hybrid DFT (HSE06) gives the (001) SnSrF$_6$ surface [Fm-3m] (d$_{slab}$ = 8.7 Å) a calculated minimum direct band gap of 7.702 eV.
DFT (r2SCAN) gives the (100) InAuPd$_4$ surface [C2/m] (d$_{slab}$ = 8.4 Å) a surface energy per unit area of 1.59 J m⁻².
DFT (r2SCAN) predicts that TaHfSc$_2$C$_4$ [P2/m] has a length of lattice vector a of 5.626 angstrom, a lattice constant b of 3.243 angstrom and a lattice parameter c of 5.654 angstrom.
DFT (r2SCAN) predicts that a $\mathrm{Bi_{Ag}}$ center in delafossite InAgO$_2$ (on 1 of 7 sublattice sites) has a substitution energy of 0.51 eV.
r2SCAN+SOC gives Ag$_2$Pd$_5$Mo [I4/mmm] a density of states within about 0.4 eV of the Fermi energy of 0.694 states/eV per atom.
DFT-LDA predicts that the (101) Rh$_2$KP$_2$ surface [I4/mmm] (d$_{slab}$ = 11.1 Å) has a density of states within about 0.2 eV of the Fermi energy of 0.491 states/eV per atom.
DFT (r2SCAN) gives Cs2Pb2I3Br3 [Pmc21] a cell volume per atom of 42.9 Å3/atom.
DFT (PBEsol) gives the (11-20) Zn$_4$BeS$_3$Te$_2$ surface [R3m] (d$_{slab}$ = 3.9 Å) a surface energy per unit area of 0.20 J m⁻².
vdW-DF-cx gives the (110) surface of VRuIrGa [F-43m] (4.2 Å film) (remark: doubtful) a largest local spin magnetic moment μ$_{spin}$ of 0.000 μ_B.
DFT-LDA gives a $\mathrm{Zn_{Ga}}$ center (site 3 of 3) in Ga$_5$InAs$_6$ [P-4m2] (on 1 of 20 sublattice sites) (remark: doubtful: it includes the strain energy of another functional's geometry) a substitution energy of 0.59 eV.
Experiment gives TiNi (P21/m) a volume of 13.69 Å³/atom (diffraction). PET-OMat-S (machine-learned potential) gives TiNi martensite a cell volume per atom of 13.7 Å3/atom.
DFT (PBEsol) predicts that the (11-20) InVTiC surface [P6$_3$mc] (d$_{slab}$ = 4.6 Å) has a work function φ of 3.87 eV.
BLYP gives the (001) Cu$_4$CaP$_2$ surface [P4$_2$/mnm] (d$_{slab}$ = 9.4 Å) (remark: doubtful: it includes the strain energy of another functional's geometry) a surface energy per unit area of 0.83 J m⁻².
mTASK gives an atomically thin sheet of CdCl2-type CoCl$_2$ (layer count 2) a largest local spin magnetic moment μ$_{spin}$ of 2.745 μ_B.
r2SCAN+rVV10 predicts that Co2AgAl2 [R3m] has a largest local spin magnetic moment μ$_{spin}$ of 1.659 μ_B.
DFT (r2SCAN) predicts that the (110) surface of FePt2Zn [P4/mmm] (5.9 Å film) has a total magnetic moment per atom of 0.96 μB per atom.